First-principles data

| Formula | Space group | Case | Theory | Remark | Result | expt. |
|---|---|---|---|---|---|---|
| ordered NiGe0.5Si0.5 | Pmc21, no. 26 | +3% biaxial strain in the (010) plane, other dimensions held | MACE-MPA-0 (machine-learned potential) | - | energy relative to the unstrained cell 22.77 meV/atom; mean in-plane stress, positive in tension 8.726 GPa | - |
| ordered AlAs0.75Sb0.25 | R3m, no. 160 | - | GFN1-xTB (tight binding) | without LO-TO splitting | highest zone-center phonon frequency 404 cm-1 | - |
| Sn3PtSe8 | C2/m | -0.5% biaxial strain in the (001) plane | rev-vdW-DF2 | - | longest distance from Pt to its first shell of neighbours 2.540 Å; strain normal to the (001) plane 0.247 % | - |
| FeS | P63/mmc | - | LDA (VWN) | - | density of states within about 0.2 eV of the Fermi level 1.104 states/eV per atom; mean Fermi velocity 2.534 10⁵ m/s | - |
| one-dimensional long-period superstructure PdCu3 | P4/mmm, no. 123 | - | PBEsol | - | density of states within about 0.4 eV of the Fermi level 0.316 states/eV per atom | - |
| ScMnNi4In2 | R-3m, no. 166 | -1.5% biaxial strain in the (0001) plane | PBE | - | net magnetic moment 0.52 μB/atom | - |
| Pt3Pb2TeS | R3m, no. 160 | -0.5% uniaxial strain along [0001] | PBE | doubtful | density of states within about 0.2 eV of the Fermi level 0.270 states/eV per atom | - |
| NaLi4VO4 | Pmmn | - | r2SCAN | - | net magnetic moment 0.20 μB/atom | - |
| Os2Ge3 | P-4c2 | - | LDA | - | formation energy -0.10 eV/atom | - |
| ordered Ta0.5Nb0.5MoP2 | Amm2, no. 38 | -1.5% biaxial strain in the (001) plane | MACE-MPA-0 (machine-learned potential) | - | volume 14.6 Å³/atom | - |
| Tm2Ni21B6 | Fm-3m, no. 225 | - | PBE | - | lattice constant a 10.63 Å | a = 10.633 Å (diffraction) |
| tungsten(IV) sulfide (WS2) | - | two-dimensional crystal | HSE06 | - | electron affinity 3.80 eV | - |
| W3Zr2Si4 | C2/m, no. 12 | - | PBEsol | - | calculated band gap 0.00 eV | - |
| CoMnCSe | Pmn21, no. 31 | - | MACE-MPA-0 (machine-learned potential) | without LO-TO splitting | highest zone-center phonon frequency 458 cm-1 | - |
| Al2NP | P-6m2, no. 187 | - | LDA | - | mean electron effective mass 0.17 m_e | - |
| Ti2NbWCo8 | Pmm2, no. 25 | -1% biaxial strain in the (010) plane | PBEsol | - | volume 11.7 Å³/atom | - |
| GeScInS4 | R3m, no. 160 | - | rVV10 | - | formation energy -1.04 eV/atom | - |
| Al2Ta3C5 | C2/m, no. 12 | - | rVV10 | doubtful: it includes the strain energy of another functional's geometry | formation energy -0.20 eV/atom | - |
| GaYBi2 | P3m1, no. 156 | - | LDA | doubtful | density of states within about 0.2 eV of the Fermi level 0.078 states/eV per atom | - |
| high-temperature lanthanum orthoborate | - | +2% uniaxial strain along [001], other dimensions held | HSE06 | - | calculated smallest direct gap 6.476 eV | - |
| Ag3CuIn2Sn2 | Pm | +1.6% biaxial strain in the (100) plane | PET-OMat-S (machine-learned potential) | - | energy relative to the unstrained cell 1.082 meV/atom; mean in-plane stress, positive in tension 0.526 GPa | - |
| ordered W0.5Mo0.5B2 | R-3m, no. 166 | -1.5% biaxial strain in the (10-10) plane | PET-OMAD-S (machine-learned potential) | - | energy relative to the unstrained cell 9.013 meV/atom; mean in-plane stress, positive in tension -10.70 GPa | - |
| Tl2CrMnCl6 | P4/mmm | - | PET-OMat-S (machine-learned potential) | without LO-TO splitting | highest zone-center phonon frequency 246 cm-1 | - |
| YScSi2O7 | C2, no. 5 | +2% uniaxial strain along [100] | PBEsol | without LO-TO splitting | highest zone-center phonon frequency 1019 cm-1 | - |
| ordered Ta0.25Nb0.75As0.5P0.5 | Cm, no. 8 | - | PBE | - | volume 16.9 Å³/atom | - |
| TiSi2O6 | C2, no. 5 | +0.8% biaxial strain in the (001) plane | PBEsol | - | volume 15.0 Å³/atom | - |
| ordered Mg2Ge0.5Si0.5O4 | P3m1, no. 156 | +1.6% uniaxial strain along [0001] | r2SCAN | - | hole mass (harmonic mean over directions) 4.156 m_e; energy relative to the unstrained cell 2.596 meV/atom; uniaxial stress, positive in tension 5.148 GPa | - |
| ordered PbS0.25Se0.75 | I4/mmm, no. 139 | +0.75% uniaxial strain along [001] | PBEsol | - | lattice constant a 6.052 Å; lattice constant c 24.41 Å; density 8.155 g/cm³; mean distance to the nearest neighbour 3.009 Å; shortest distance from Se to its first shell of neighbours 3.026 Å; longest distance from Se to its first shell of neighbours 3.145 Å | - |
| Sc2AlN3 | C2/m, no. 12 | - | WC | - | calculated smallest direct gap 0.370 eV | - |
| TaTi3Si3Ge | Pmm2, no. 25 | -2.4% biaxial strain in the (001) plane | PBEsol | - | lattice constant a 3.490 Å; lattice constant b 4.314 Å; lattice constant c 7.705 Å; density 6.890 g/cm³; mean distance to the nearest neighbour 2.581 Å; shortest distance from Si to its first shell of neighbours 2.556 Å | - |
| L10 CoPt | - | - | PBEsol | - | formation energy -0.08 eV/atom | - |
| Ga2AsBi | P-4m2, no. 115 | - | MACE-MPA-0 (machine-learned potential) | - | formation energy -0.13 eV/atom | - |